DFT results

* CaEu2Al6Ge6 in P-31m: DFT (PBEsol) calculated density 4.896 g/cm^3, ⟨dNN⟩ 2.634 Å, cell length a 7.269 Å, lattice parameter c 6.980 Å, mean bond length between the Ca site and its 6 nearest neighbours 3.017 Å
* Au5Cu3 in P4/mmm: hybrid DFT (HSE06) electronic DOS in a window of about ±0.2 eV centered on the Fermi energy 0.201 states/eV per atom
* FeCoGa in I4mm: DFT (PBEsol) elastic modulus C12 140.1 GPa, elastic modulus C13 168.1 GPa, elastic modulus C33 215.5 GPa, elastic modulus C44 123.1 GPa, maximum site-projected spin moment 2.218 μB, MAE (positive for easy axis) 0.125 meV per atom
* C52H46O4 in P-1, P = 1 GPa: rVV10 longest H bond length in the first coordination shell 1.105 Å, (V − V0)/V0 -5.650 %
* Fe3Pd5 in P4/mmm, -2.4% strain along [100], no Poisson relaxation: DFT (r2SCAN) magnetic moment per atom 1.4 μ_B/atom
* CaLaCo4As4 in P4/mmm: hybrid DFT (HSE06) formation energy from the elements -0.7 eV atom⁻¹
* ScIn2Ga2N5 in Immm: WC (remark: doubtful: it includes the strain energy of another functional's geometry) formation energy from the elements -0.5 eV atom⁻¹
* Al4BSb5 in I-4m2: LAK formation energy from the elements 0.0 eV atom⁻¹
* Mg3Pb4S7 in R-3m, shear strain of +1.5% between the [1-100] and [0001] directions: DFT (PBEsol) electronic DOS in a window of about ±0.4 eV centered on the Fermi energy 0.044 states/eV per atom, ΔE vs. the undeformed cell 0.753 meV per atom, shear stress σs 0.727 GPa
* FeCoPt in Pnma: MS1 (remark: doubtful: it includes the strain energy of another functional's geometry) formation energy from the elements -0.2 eV atom⁻¹
* CsSnPBr6 in P312: SCAN volume per atom 40 Å³ per atom
* C6H4S4 in P21/c, at 4.5 GPa: r²SCAN+rVV10 me* 0.99 m_0
* Al2GaPAs2 in Imm2: DFT (PBEsol) cell length a 3.961 Å, b 11.88 Å, lattice parameter c 5.601 Å, calculated density 3.836 g/cm^3, ⟨dNN⟩ 2.397 Å, shortest Al nearest-neighbour distance 2.369 Å
* TaTi5Fe4Cu2 in I4/mmm: MACE-MPA-0 (machine-learned potential) lowest zone-center optical phonon frequency (negative if imaginary) 86.12 cm-1
* Sc3InGaN5 in Imm2: DFT (PBEsol) calculated minimum direct band gap 1.040 eV
* tetragonal LaOF in P4/nmm: DFT (PBEsol) volume per atom 16 Å³ per atom; vs experiment: volume = 16.32 Å³/atom (diffraction)